formula & space group & case & experiment & method & remark & result \\
\hline
monoclinic ScGa$_{5}$N$_{6}$ & Cm, No. 8 & - & - & GFN1-xTB (tight binding) & - & G$_{VRH}$ 40.32 GPa; Young's modulus (Voigt–Reuss–Hill average) 107.0 GPa; Voigt-Reuss-Hill Poisson ratio ν$_{VRH}$ 0.326; longitudinal acoustic velocity (polycrystalline average) 5.405 km/s; isotropic aggregate V$_{S}$ 2.744 km/s; elastic-constant Debye temperature T$_{D}$ 396.2 K \\
Cd5SSe2Te2 & Imm2 & - & - & MS2 & - & atomic volume 30 A^3/atom \\
Fe$_{2}$AsCl & - & nanosheet, +1.6% uniaxial strain along the shortest lattice vector & - & DFT-PBE & - & magnetic moment per atom 1.2 μB/atom \\
AuCu3-type YSn$_{3}$ & - & - & a = 4.667 Å (experimental value quoted from Kawashima et al.) & DFT-PBEsol & - & volumetric mass density 7.379 g cm⁻³; average distance from each atom to its closest neighbor 3.284 Å; unit-cell edge length a 4.644 Å; mean Y-site bond distance (CN = 12) 3.284 Å \\
Al2NP & Cm & - & - & DFT-PBEsol & - & volumetric mass density 2.788 g cm⁻³; average distance from each atom to its closest neighbor 2.029 Å; unit-cell edge length a 12.64 Å; length of lattice vector b 3.489 Å; c-axis lattice parameter 6.011 Å; angle β between the conventional lattice vectors a and c 117.2 ° \\
trigonal ordered W$_{0.25}$Mo$_{0.75}$S$_{0.75}$Se$_{1.25}$ & P3m1, No. 156 & +0.8% (0001) biaxial strain & - & GLLB-SC & - & electron band mass 0.71 m_0 \\
triclinic In$_{4}$Al$_{2}$B$_{2}$Sb$_{3}$As$_{5}$ & P1, No. 1 & - & - & DFT (LDA) & - & E$_{form}$ 0.0 eV atom⁻¹ \\
cubic rubidium fluoride (RbF) & Fm$\bar{3}$m, No. 225 & cell parameters taken from CsF & unstrained RbF (rocksalt, Fm-3m): bulk modulus 26.2 GPa (293 K) & DFT-PBE & - & bulk modulus B 9 GPa \\
GdZn & Pm-3m & - & - & DFT (LDA) & - & electronic density of states near the Fermi level (within about 0.2 eV) 1.232 states/eV per atom; average v$_{F}$ 2.704 10⁵ m/s; DOS spin polarization near E$_{F}$ -1.69 %; max. atomic spin moment m$_{s}$ 6.956 μ_B \\
orthorhombic YBi$_{2}$ & Cmce, No. 64 & - & - & PW91 & - & electronic density of states near the Fermi level (within about 0.4 eV) 0.415 states/eV per atom \\
orthorhombic ordered Ta$_{0.5}$Nb$_{0.5}$P & Imm2, No. 44 & - & - & SevenNet-0 (machine-learned potential) & without LO-TO splitting & highest optical phonon frequency at Γ 317 1/cm \\
AlN & F-43m & - & AlN (P63mc): Poisson's ratio 0.25 (ceramic, 298 K), Vickers hardness 12 GPa (ceramic, hot-pressed); AlN (wurtzite, P63mc): longitudinal speed of sound 11354 m/s, transverse speed of sound 6333 m/s, Debye temperature 950 K (0 K, calorimetric) & TPSS & - & Voigt-Reuss-Hill Poisson ratio ν$_{VRH}$ 0.249; empirical Vickers hardness estimate 18.30 GPa; longitudinal acoustic velocity (polycrystalline average) 10.60 km/s; isotropic aggregate V$_{S}$ 6.131 km/s; elastic-constant Debye temperature T$_{D}$ 923.7 K \\